{"compound": "Zr3Ru2In2", "space_group": "I4/mmm", "system": "no spin", "method": "DFT (r2SCAN)", "atomic volume [Å³/atom]": 19.9}
{"compound": "Tl4TiS4", "space_group": "No. 11", "method": "r²SCAN+rVV10", "atomic volume [Å³/atom]": 27.9}
{"compound": "Ni2AlSi3", "space_group": "No. 224", "system": "(111) facet", "method": "the study of adsorption in HSE06+D4 (starting from r²SCAN's structures)", "E_ads(H) from HSE06+D4 [eV]": -0.35}
{"compound": "BiNi5S4", "space_group": "No. 123", "method": "r²SCAN+rVV10", "calculated density [g/cm³]": 7.25, "decomposition energy (negative if stable) [meV per atom]": 74, "cohesive energy [eV atom⁻¹]": 4.30, "total DOS at the Fermi energy [per eV per atom]": 0.30}
{"compound": "Ba3IrO6", "space_group": "No. 14", "method": "hybrid DFT (HSE06)", "computed min. direct gap [eV]": 2.06}
{"compound": "W2AlGeSi2", "space_group": "No. 99", "method": "DFT (r2SCAN)", "calculated density [g/cm³]": 10.21, "decomposition energy (negative if stable) [meV per atom]": 26, "cohesive energy [eV atom⁻¹]": 5.64, "total DOS at the Fermi energy [per eV per atom]": 0.33}
{"compound": "MgZn2In4Al3SnSbN12", "space_group": "P1", "method": "r²SCAN+rVV10", "G-modulus [GPa]": 75}
{"compound": "AgAu2TaTe4", "space_group": "No. 156", "method": "r²SCAN+rVV10", "bulk modulus [GPa]": 70}
{"compound": "KNaLa2TiVO8", "space_group": "P4mm", "method": "DFT (r2SCAN)", "heat of formation [eV atom⁻¹]": -3.10}
{"compound": "ordered Sr0.5Ca0.5Bi3", "space_group": "No. 225", "method": "r²SCAN+rVV10", "G-modulus [GPa]": 13, "Young's modulus of elasticity [GPa]": 36}
{"compound": "hexagonal ZrO", "space_group": "P-62m", "method": "DFT (PBEsol)", "total magnetic moment per atom [μB/atom]": 0.00}
{"compound": "Th2CBr", "space_group": "No. 166", "method": "r²SCAN+rVV10", "atomic volume [Å³/atom]": 23.0}
{"compound": "La2SiON2Cl2", "space_group": "No. 82", "method": "DFT (r2SCAN)", "total magnetic moment per atom [μB/atom]": 0.00}
{"compound": "BN", "space_group": "No. 186", "system": "(10-10) facet", "method": "r²SCAN+D4", "IP [eV]": 5.80}
{"compound": "La2Y7HgN9", "space_group": "No. 123", "method": "DFT (r2SCAN)", "calculated density [g/cm³]": 6.49, "cohesive energy [eV atom⁻¹]": 5.95, "total DOS at the Fermi energy [per eV per atom]": 0.14}
{"compound": "PbThO4", "space_group": "No. 14", "system": "(21-1) facet", "method": "r²SCAN+rVV10", "E_vac − E_VBM (semilocal DFT) [eV]": 7.08, "χ (semilocal DFT) [eV]": 5.44}
{"compound": "In(SeO4)(OH)", "space_group": "P-1", "method": "HSE06+D3", "atomic volume [Å³/atom]": 13.1}
{"compound": "Ni2Rh3Pt10Ag3", "space_group": "No. 164", "method": "DFT (r2SCAN)", "atomic volume [Å³/atom]": 14.9}
{"compound": "AgBe2AlO4", "space_group": "No. 164", "system": "(10-10) facet", "method": "r²SCAN+rVV10", "IP [eV]": 5.14}
{"compound": "LiAuO2", "space_group": "No. 12", "system": "(20-1) facet", "method": "DFT (r2SCAN)", "surface energy σ [J m-2]": 0.46}
{"compound": "BaB2C2", "space_group": "No. 127", "system": "(001) facet", "method": "DFT (r2SCAN)", "work function Φ [eV]": 1.67}
{"compound": "K3VO4", "space_group": "No. 198", "method": "hybrid DFT (HSE06)", "computed bandgap [eV]": 5.74}
{"compound": "Nb2NSe2", "space_group": "No. 166", "method": "r²SCAN+rVV10", "atomic volume [Å³/atom]": 16.9}
{"compound": "KSn2I4Br", "space_group": "Cmcm", "method": "DD-RSH-CAM with spin-orbit coupling", "offset of the lowest direct gap above the band gap calculated with DD-RSH-CAM [eV]": 0.00}
{"compound": "double perovskite LiLa2MoO6", "system": "(10-1) facet, on: anion", "method": "r²SCAN+U", "energy of adsorption E_ad of H bound to an anion [eV]": -0.52}
{"compound": "Sr5Sb2O2", "space_group": "No. 62", "method": "DFT (r2SCAN)", "calculated density [g/cm³]": 4.45, "cohesive energy [eV atom⁻¹]": 4.21}
{"compound": "VO2(OH)·H2O", "space_group": "No. 7", "method": "r²SCAN+D4", "total magnetic moment per atom [μB/atom]": 0.00}
{"compound": "CdTe", "method": "hybrid DFT (HSE06)", "atomic volume [Å³/atom]": 35.5, "measured": "volume = 34.01 Å³/atom (diffraction)"}
{"compound": "Cs3Y2I9", "space_group": "No. 164", "method": "DFT (r2SCAN)", "heat of formation [eV atom⁻¹]": -1.72}
{"compound": "TiNb2C2", "space_group": "R-3m", "method": "DFT (r2SCAN)", "calculated density [g/cm³]": 6.83, "decomposition energy (negative if stable) [meV per atom]": -14, "cohesive energy [eV atom⁻¹]": 7.32, "total DOS at the Fermi energy [per eV per atom]": 0.23}
{"compound": "Hf5ZrN4", "space_group": "Pmmm", "method": "DFT (r2SCAN)", "heat of formation [eV atom⁻¹]": -1.56}
{"compound": "Ba2In2O5", "space_group": "No. 55", "method": "hybrid DFT (HSE06)", "computed bandgap [eV]": 2.25, "measured": "Ba2In2O5 (Ima2): optical gap = 2.94 eV (at an unstated temperature, by diffuse reflectance spectroscopy, on a polycrystal)"}